compound; symmetry; case; functional; remark; result; experiment
thortveitite-type Mn2P2O7; -; -; HSEsol; -; "lattice constant a 6.575 Å; lattice constant b 8.511 Å; lattice constant c 4.529 Å; cell angle β 102.64 degrees"; a = 6.62, b = 8.578, c = 4.538 Å (powder, 296 K, X-ray diffraction, on the paper's own axes)
CdI2-type CoBr2; -; -; revPBE+D3; "D3 may have made this false; of the electrons alone, at long wavelengths"; "refractive index 2.83; birefringence 0.714"; -
L12 Zr3Al; -; -; r2SCAN; -; cohesive energy 5.48 eV per atom; -
GdAs; Fm-3m; -; PBE+D3; -; magnetic moment 3.50 μB per atom; -
inverse spinel NiFe2O4; Imma; -; r²SCAN+D4; the highest polar mode's; TO phonon at Γ 656 cm⁻¹; -
La2Zr2O7; Fd-3m; -; PBEsol; -; "isotropic shear modulus 87.7 GPa; isotropic Young's modulus 224 GPa; isotropic Poisson's ratio 0.279; elastic constant C11 279 GPa; elastic constant C12 114 GPa; elastic constant C13 114 GPa"; shear modulus = 94.2 GPa (pyrochlore, ceramic, 298 K, fully dense value, ultrasonic pulse-echo), Young's modulus = 236.2 GPa (polycrystal, 95.5% dense, pulse-echo), Poisson's ratio = 0.28
NaCl-type SmS; -; 4f electrons treated as valence; PBE0; -; lattice constant a 5.985 Å; a = 5.967 Å (rock salt (NaCl type), black phase, 300 K, x-ray diffraction)
rock-salt TiC; Fm-3m; -; r2SCAN; -; "isotropic shear modulus 193 GPa; isotropic Young's modulus 466 GPa; isotropic Poisson's ratio 0.206; elastic constant C11 530 GPa; elastic constant C12 130 GPa; elastic constant C13 130 GPa"; shear modulus = 183 GPa (polycrystal, 298 K), Young's modulus = 450 GPa (refractory fibre), Poisson's ratio = 0.199 (cubic, polycrystal, 293 K, isotropic average from single-crystal data), C11 = 500 GPa, C12 = 110 GPa (single crystal)
defect chalcopyrite HgIn2Te4; I-4; -; rVV10; -; formation energy -0.24 eV per atom; -
alunite (KAl3(SO4)2(OH)6); -; -; PBEsol; -; formation energy -1.93 eV per atom; formation enthalpy = -5169.8 kJ/mol (alunite, 298 K, synthetic, almost stoichiometric)
SmCrO3; Pnma; -; MS2; -; formation energy -3.01 eV per atom; -
Na3AlF6; P2_1/c; -; revPBE+D3; of the electrons alone, at long wavelengths; "refractive index 1.37; birefringence 0.00132"; refractive index = 1.338, size of the birefringence = 0.001 (cryolite, single crystal, at 589 nm)
D019 LaAl3; -; -; PBE+D3; -; volume 21.5 Å³ per atom; -
C15 Laves phase CeIr2; -; -; BEEF-vdW; -; formation energy -0.78 eV per atom; -
L21 Cu2MnAl; -; -; optB88-vdW; -; formation energy -0.12 eV per atom; -
rock-salt SnTe; Fm-3m; -; OFR2; negative for an imaginary frequency, though too near zero to be told from a real one; TO phonon at Γ -15.9 cm⁻¹; zone-centre TO phonon = 3.2 meV (rock salt, 4 K)
1T-SnSe2; P-3m1; -; PBEsol; -; volume 25.9 Å³ per atom; volume = 25.64 Å³/atom (diffraction)
YAG (Y3Al5O12); Ia-3d; -; r²SCANh; -; static dielectric constant 10.8; static permittivity = 10.6 (garnet, single crystal, microwave frequency)
rock-salt EuSe; -; -; PBEsol; -; computed band gap 0.00 eV; band gap = 1.8 eV (NaCl structure, 4f7 to 4f6(5d6s)1 gap)
Th2Se5; Pbcn; -; HSE06; -; computed band gap 1.49 eV; -
Ag5IO6; R-3c; -; HSE06; -; computed band gap 1.14 eV; band gap = 1.4 eV (optical)
LiSrBO3; P2_1/c; -; PBEsol; -; "lattice constant a 6.493 Å; lattice constant b 6.656 Å; lattice constant c 7.717 Å; cell angle β 123.20 degrees"; a = 6.476, b = 6.684 Å (diffraction, on the paper's own axes)
α-MnS; Fm-3m; on the r2SCAN structure; HSE06; -; computed band gap 2.88 eV; -
Tm2ZnS4; Pnma; -; r²SCANh; -; "lattice constant a 13.296 Å; lattice constant b 7.739 Å; lattice constant c 6.255 Å"; a = 13.308, b = 7.769, c = 6.285 Å (diffraction, on the paper's own axes)
K2CuNbS4; Fddd; geometry optimized at the r²SCAN+rVV10 level; HSE06 with spin-orbit coupling; -; computed band gap 2.98 eV; -
half-Heusler GdPdBi; -; -; LAK; -; formation energy -0.84 eV per atom; -
AlB2-type LuB2; -; -; PBEsol; -; formation energy -0.75 eV per atom; -
GdFe3(BO3)4; R32; on the r2SCAN+U structure; HISS; -; computed least direct gap 4.79 eV; -
h-LuMnO3; P6_3cm; -; rVV10; -; magnetic moment 0.27 μB per atom; -
Cs2CrO4; Pnma; -; revTPSS; -; "lattice constant a 8.526 Å; lattice constant b 6.328 Å; lattice constant c 11.312 Å"; a = 8.363, b = 6.226, c = 11.135 Å (diffraction, on the paper's own axes)
CsMnBr3; P6_3/mmc; -; SCAN; -; "elastic constant C33 42.1 GPa; elastic constant C44 3.1 GPa; elastic constant C66 9.7 GPa"; C33 = 39.3 GPa (single crystal, 298 K, ultrasonic phase comparison), C44 = 2.9 GPa (single crystal, 298 K, ultrasonic phase comparison)
GaF3; R-3c; -; PBEsol; -; volume 11.8 Å³ per atom; volume = 11.77 Å³/atom (293 K, diffraction)